compound, space group, case, method, result, experiment
PbMn7O12, Im-3, -, DFT-r2SCAN, enthalpy of formation -1.99 eV atom⁻¹, -
Nb12InSn3, "Pmmm, orthorhombic", (010) face, DFT-PBEsol, γ_surf 2.19 J m-2, -
NiRhGe2, "Pmc2_1, orthorhombic", -, DFT-r2SCAN, magnetic moment 0.00 μB per atom, -
Rb3PdNb4(PO4)8, "P1, triclinic", -, DFT-PBEsol, crystallographic density Dx 3.24 g/cc; E_compound − E_competing phases 38 meV per atom, -
Na2Sn(SO4)2, "R-3m, rhombohedral", -, DFT-HSE06, "calculated smallest direct band-gap energy Eg,dir 5.44 eV; calculated band gap including spin-orbit coupling 5.12 eV", -
LiNd5S8, "I-4, tetragonal", -, DFT-HSE06, average volume per atom 22.2 Å3/atom, -
CaTa4O11, P6322, -, DFT-HSE06, "calculated smallest direct band-gap energy Eg,dir 5.22 eV; calculated band gap including spin-orbit coupling 4.93 eV", band gap 4.4 eV (powder)
TaBSe, R-3m, -, r²SCAN+D4, magnetic moment 0.00 μB per atom, -